Within PET-OMAD-S (machine-learned potential), wurtzite InSb [#186] is found to have a G_VRH of 19.27 GPa, an E_Hill of 50.66 GPa, a second-order elastic constant C11 of 70.78 GPa, a second-order elastic constant C12 of 33.95 GPa, a second-order elastic constant C13 of 29.22 GPa and a second-order elastic constant C33 of 83.71 GPa. Experimentally, InSb (F-43m) has a shear modulus of 23 GPa (isotropic average). Experimentally, InSb (zincblende, F-43m) has a Young's modulus of 61.9 GPa (isotropic polycrystal average).
Within PET-MAD-S 1.6 (machine-learned potential), Ga2Al2Sr [#164] is found to have a second-order elastic constant C44 of 29.31 GPa, a Poisson's ratio (Voigt–Reuss–Hill average) of 0.315, a polycrystalline longitudinal elastic wave velocity v_l of 4.244 km s⁻¹, a polycrystalline transverse sound velocity of 2.205 km s⁻¹ and a Debye temperature Θ_D from the average sound velocity of 254.9 K.
Within LDA, AlNiRuTa [#99] is found to have a mean density of states in a window of roughly ±0.2 eV centred on E_F of 0.822 states/eV per atom and an average Fermi velocity of 3.486 10⁵ m/s.
zinc blende AlP [#216] (+3.6% shear strain between [110] and [001]) was studied in GW (G0W0 from LDA), where its calculated smallest valence-to-conduction band gap at the same k-point equals 3.762 eV. Experimentally, unstrained AlP (zincblende, F-43m) has a smallest direct gap of 3.62 eV (298 K).
wurtzite GaN [#186] was studied in GGA-PBEsol, where its bulk modulus B equals 189 GPa. Experiment gives GaN (P63mc) a bulk modulus of 187 GPa (wurtzite, high-pressure X-ray diffraction).
Within GFN1-xTB (tight binding), zinc-blende GaAs [F-43m] (-4.5% biaxial strain in the (111) plane, other dimensions held) is found to have an E_strain of 46.80 meV atom⁻¹ and an average in-plane stress (σ_xx + σ_yy)/2 (tensile > 0) of -7.874 GPa.
CsCl-type MgPd [#221] was studied in GGA-PBE, where its average volume per atom equals 16.1 Å³/atom. Experimentally, MgPd (Pm-3m) has a volume of 15.19 Å³/atom (diffraction).
Within PET-OMAD-S (machine-learned potential), CsCl-type CsI [#221] is found to have a G_VRH of 8.13 GPa, an E_Hill of 19.92 GPa, a second-order elastic constant C11 of 25.14 GPa, a second-order elastic constant C12 of 5.59 GPa, a second-order elastic constant C44 of 7.18 GPa and a Poisson's ratio (Voigt–Reuss–Hill average) of 0.226. In the lab, it shows a shear modulus of 7.2 GPa, a Young's modulus of 18 GPa, a C11 of 24.5 GPa (CsCl type, single crystal, 298 K), a C12 of 6.61 GPa (CsCl type, single crystal, 298 K), a C44 of 6.28 GPa (single crystal, 300 K) and a Poisson's ratio of 0.255 (CsCl type, 286 K, Hill average of single-crystal elastic constants, ultrasonic pulse).
Within LDA, CaCdC2O6 [R-3] is found to have an average volume per atom of 11.3 Å³/atom.
CaF2-type Al2Pt (at 1.5 GPa) was studied in GGA-PBEsol, where its average volume per atom equals 16.9 Å³/atom. Experimentally, Al2Pt (Fm-3m) at ambient pressure has a volume of 17.20 Å³/atom (diffraction).
delta-TiH2 [#225] (-4.5% biaxial strain in the (001) plane, other dimensions held) was studied in MACE-MPA-0 (machine-learned potential), where its E_strain equals 38.77 meV atom⁻¹ and its average in-plane stress (σ_xx + σ_yy)/2 (tensile > 0) equals -22.36 GPa.
Within optB88-vdW, antifluorite SnMg2 (-1.5% biaxial strain in the (001) plane) is found to have a calculated band gap of 0.00 eV. In experiments on unstrained SnMg2 (C1, Fm-3m), the band gap is 0.33 eV.